DFT results

We ran HSE06+D3 on carbon dioxide (P4_2/mnm, tetragonal) (under 1 GPa pressure) and found that its volume is 13.7 A^3/atom. In the lab, CO2 (Pa-3) at ambient pressure shows a volume of 14.82 Å³/atom (150 K, diffraction).

We ran r²SCAN on LaNiPtSn2 (P4/nmm, tetragonal) and found that its volume is 21.4 A^3/atom.

We ran GGA-PBEsol on Bi2InO6Y (Pc, monoclinic) and found that its volume is 14.5 A^3/atom.

We ran GGA-PBEsol on ordered Ge0.25Si0.75O2 (P2/m, monoclinic) and found that its volume is 8.3 A^3/atom.

When Al2CrCu3 (Cmmm, orthorhombic) is calculated with GGA-PBEsol, the volume is 12.9 A^3/atom.

When CGe6Si5 (P3m1, trigonal) (uniaxial [0001] strain of -0.75%) is calculated with GGA-PBEsol, the volume is 19.8 A^3/atom.

We ran r²SCAN on Rb2CuAuCl2Br4 (I4/mmm) (at 1.5 GPa) and found that its volume is 28.1 A^3/atom.

We ran r²SCAN on Pb5S2SeTe2 (I4mm, tetragonal) and found that its volume is 31.3 A^3/atom.

When Nb3W4Mo (I4/mmm) (I4/mmm order with 50% unlike pairs) is calculated with r²SCAN, the volume is 16.5 A^3/atom.

When Pt3Si (Pm-3m, cubic) is calculated with MACE-MPA-0 (machine-learned potential), the volume is 14.8 A^3/atom.

We ran HISS on RuPd4CoSi3 (Amm2) and found that its volume is 13.2 A^3/atom.

When ordered GeSe0.5Te0.5 (P4/mmm, tetragonal) is calculated with PET-OMat-S (machine-learned potential), the volume is 25.0 A^3/atom.